DFT results

- monoclinic Si<sub>5</sub>GeN<sub>8</sub> (Cc), uniaxially strained by -1.6% along [100]: PET-MAD-S 1.6 (machine-learned potential) strain energy 2.790 meV atom⁻¹, σ<sub>uniaxial</sub> (tensile > 0) -5.172 GPa
- tetragonal FePtNi<sub>6</sub> (P4/mmm), uniaxially strained by +3% along [110]: PBE mean transverse normal strain -0.884 %
- orthorhombic GeSi<sub>5</sub> (Pmma): r2SCAN min. optical phonon freq. at Γ (imag. as negative) 87.68 cm⁻¹
- hexagonal sodium lithium sulfate (P6<sub>3</sub>): PBEsol+D3 direction-averaged hole mass m<sub>h</sub> (harmonic mean) 3.040 m_e
- monoclinic Cs<sub>6</sub>ZnSnS<sub>6</sub> (Cm), (100) biaxial strain, ε = +2.4%: PBEsol maximum distance from Sn to its first-shell neighbors 2.422 Å, relative change in the (100) interplanar spacing -1.937 %
- monoclinic Mn<sub>2</sub>PBr (Cm), uniaxially strained by -2% along [100]: PBEsol calculated bandgap 0.0 eV
- trigonal CuBiS<sub>2</sub> (P3m1), pressure: 6 GPa: PBEsol V/N 21 Å3/atom [expt.: CuBiS2 (Pnma) at ambient pressure: volume 21.85 Å³/atom (diffraction)]
- HfTiOs2As2 (Amm2), +1% biaxial strain in the (100) plane, other dimensions held: LDA (remark: doubtful: the average over energy may be far from the value at the Fermi level itself, and can even change the other way) N(E) within ~0.4 eV of E<sub>F</sub> 0.596 states/eV per atom
- cubic K<sub>2</sub>NaCrF<sub>6</sub> (Fm-3m): PET-OMat-S (machine-learned potential) V/N 15 Å3/atom [expt.: volume 14.17 Å³/atom (293 K, diffraction)]
- orthorhombic HfVTi<sub>2</sub>O<sub>8</sub> (Cmm2): PBE (remark: doubtful) spin polarisation of the electronic states near the Fermi level 93.33 %
- Pb2SnTaO6 (P4/mmm): r2SCAN N(E) within ~0.2 eV of E<sub>F</sub> 0.288 states/eV per atom
- rhombohedral CrFe<sub>3</sub>O<sub>6</sub> (R3), constrained to the TiFe<sub>3</sub>O<sub>6</sub> lattice: vdW-DF-cx N(E) within ~0.2 eV of E<sub>F</sub> 0.601 states/eV per atom, spin polarisation of the electronic states near the Fermi level -7.12 %, maximum site-projected spin moment 3.681 μ_B
- rhombohedral MgHgSeTe (R3m): SevenNet-0 (machine-learned potential) incompressibility 38 GPa
- Nb3NiSe6 (P6322): PET-OMat-S (machine-learned potential) (remark: not the ground state) V/N 20 Å3/atom
- TiZrBi<sub>2</sub>Br<sub>2</sub>, 2D slab: MS2 work function φ 4.4 eV
- NaCrSe2 (R-3m): PBEsol min. optical phonon freq. at Γ (imag. as negative) 125.4 cm⁻¹
- rhombohedral GeNb<sub>2</sub>O<sub>6</sub> (R3): r2SCAN (remark: doubtful: it includes the strain energy of another functional's geometry) heat of formation -2.5 eV/atom
- beta-carborundum: GW (G0W0 from PBE) calculated bandgap 2.2 eV [expt.: band gap 2.42 eV (3C, indirect, cryogenic temperature)]
- orthorhombic MgCu<sub>2</sub>O<sub>3</sub> (Cmc2<sub>1</sub>): PBE heat of formation -1.2 eV/atom
- B20 CoSi (P213): PET-OMAD-S (machine-learned potential) (remark: without LO-TO splitting) highest phonon wavenumber at q = 0 (without LO–TO splitting) 435 cm⁻¹ [expt.: highest zone-centre phonon 423.4 cm⁻¹ (B20 cubic, single crystal, 40 K, inelastic neutron scattering)]
- VBrCl (Cm), at 1 GPa: PBE0 calculated bandgap 4.7 eV
- cubic Sc<sub>2</sub>Zr<sub>2</sub>O<sub>7</sub> (Fd-3m): SevenNet-0 (machine-learned potential) (remark: without LO-TO splitting) highest phonon wavenumber at q = 0 (without LO–TO splitting) 789 cm⁻¹
- ferroelectric LiTaO3 (R3c), +2.4% biaxial strain in the (11-20) plane, other dimensions held: HSE06@PBE calculated min. direct gap 5.552 eV [expt.: unstrained LiTaO3 (R3c): smallest direct gap 4.9 eV (298 K)]
- Sn3GeSi2N8 (Pm), +2% biaxial strain in the (100) plane, other dimensions held: PBE calculated min. direct gap 0.842 eV
- WSeS, sheet: HSE06 (remark: doubtful) IP 5.6 eV
- hexagonal AlCu (P6<sub>3</sub>/mmc): PBE (remark: doubtful; without LO-TO splitting) highest phonon wavenumber at q = 0 (without LO–TO splitting) 270 cm⁻¹
- zinc-blende gallium monoarsenide (F-43m), +1.6% axial strain along [110] at fixed cross-section: PBE min. optical phonon freq. at Γ (imag. as negative) 242.9 cm⁻¹
- SbB5N6 (R32): LDA (remark: doubtful: it includes the strain energy of another functional's geometry) heat of formation -0.9 eV/atom
- Ba2CuS3 (P-6): PBE calculated bandgap 0.0 eV
- tetragonal Sc<sub>2</sub>Al<sub>2</sub>As<sub>3</sub>N (I4/mmm): PBEsol V/N 17 Å3/atom
- tetragonal In<sub>3</sub>PAs<sub>2</sub> (I-4m2): LDA (remark: doubtful) G<sub>VRH</sub> 27.46 GPa, modulus of elasticity (Hill average) 72.08 GPa, single-crystal elastic constant C11 106.6 GPa, single-crystal elastic constant C12 34.12 GPa, single-crystal elastic constant C13 51.88 GPa, single-crystal elastic constant C33 88.25 GPa
- rhombohedral Mg<sub>5</sub>S<sub>3</sub>Te<sub>2</sub> (R3m): PET-OMat-S (machine-learned potential) (remark: without LO-TO splitting) highest phonon wavenumber at q = 0 (without LO–TO splitting) 380 cm⁻¹